DFT results

Calculations on TiZrHfN₃ [P3m1, #156] ([0001] axis strained by +2%, remaining dimensions unchanged) with DFT-PBEsol yield a density of states within about 0.2 eV of the Fermi level of 0.348 states/eV per atom, an energy relative to the unstrained cell of 5.746 meV/atom and a uniaxial stress, positive in tension of 8.649 GPa.
Calculations on MoZrH [Amm2, #38] with DFT (LDA) yield a density of states within about 0.2 eV of the Fermi level of 0.578 states/eV per atom and a mean Fermi velocity of 5.286 10⁵ m/s.
Calculations on HgCd₄S₅ [P3m1, #156] (-0.8% uniaxial deformation along [0001]) with DFT-PBEsol yield a mean electron mass of 0.08 electron masses.
With PBE0@PBE, we obtain for MgZnSe2 [P3m1] (-0.8% biaxial strain in the (0001) plane) a calculated smallest direct gap of 3.402 eV.
Measurements on unstrained CrNaSe2 (R-3m) find a saturation moment per atom of 0.75 μB (single crystal, in a saturating field, 2 K, SQUID magnetometry). With DFT (LDA), we obtain for CrNaSe₂ [R-3m, #166] ((0001) biaxial strain, ε = +3%) a net moment of 0.8 μB per atom.
With DFT-PBEsol, we obtain for Co2Cu [I4/mcm] a calculated band gap of 0.0 eV.
Experiment gives TiO2 (P42/mnm) a bulk modulus of 215.5 GPa (rutile, adiabatic, ultrasonic). With PET-OMat-S (machine-learned potential), we obtain for rutile titanium dioxide a bulk modulus of 210 GPa.
Calculations on Zn₄MgS₄Se [R3m, #160] (+1.5% uniaxial deformation along [1-100]) with DFT-PBEsol yield a hole mass (harmonic mean over directions) of 0.415 m_e, an energy relative to the unstrained cell of 1.283 meV/atom and a uniaxial stress, positive in tension of 1.215 GPa.
With HSE06@PBE, we obtain for Zn₄SeTe₃ [Pm, #6] a calculated smallest direct gap of 1.717 eV.
With PET-OMAD-S (machine-learned potential), we obtain for zinc-blende germanium carbide (under biaxial strain of -2.25% in the (110) plane, other dimensions fixed) an energy relative to the unstrained cell of 18.15 meV/atom and a mean in-plane stress, positive in tension of -11.44 GPa.
Calculations on a sheet of MoSSe with DFT-PBEsol yield a calculated band gap of 1.6 eV.
With DFT-PBE, we obtain for Si₆C₅Ge [Cm, #8] ((001) biaxial strain, ε = +2.4%) (remark: doubtful) an energy relative to the unstrained cell of 15.68 meV/atom.
With DFT-PBE, we obtain for Ti₂TaHfSi₄ [Pm, #6] (remark: doubtful: it includes the strain energy of another functional's geometry) an energy of formation of -0.7 eV per atom.
Calculations on a nanosheet of GeBi₂Te₄ with DFT-r2SCAN (remark: doubtful) yield an electron affinity of 4.0 eV.
Calculations on VNb₂TlO₈ [C2/c, #15] with DFT-r2SCAN yield a largest spin moment on one atom of 1.760 μB.
With DFT-r2SCAN, we obtain for Al₂RhRu [P4/mmm, #123] (remark: doubtful: it includes the strain energy of another functional's geometry) an energy of formation of -1.0 eV per atom.